Calculated properties

Sr<sub>4</sub>H<sub>4</sub>Br<sub>3</sub>Cl in I4mm by HSE06@PBE => theoretical band gap 4.9 eV
Sc<sub>2</sub>GaN<sub>3</sub> in Immm by PET-OMat-S+D3(BJ) (machine-learned potential) => volume 11 Å³ per atom
Ag in Fm-3m, -0.75% biaxial strain in the (001) plane by SCC-DFTB (tight binding) (remark: doubtful: the k-mesh, or the interpolation on it, may be too coarse) => volume 19 Å³ per atom [experiment: unstrained Ag (Fm-3m): volume 17.05 Å³/atom (293 K, diffraction)]
fcc iridium by vdW-DF2 => elastic constant C44 186.3 GPa, Poisson's ratio (Hill average) 0.260, longitudinal speed of sound in a polycrystal 4.778 km/s, transverse speed of sound in a polycrystal 2.721 km/s, elastic Debye temperature 358.9 K [experiment: C44 256 GPa (single crystal, 300 K), Poisson's ratio 0.26, longitudinal speed of sound 5.444 km/s (298 K, quasi-isotropic), transverse speed of sound 3050 m/s (fcc), Debye temperature 425 K (fcc, 0 K)]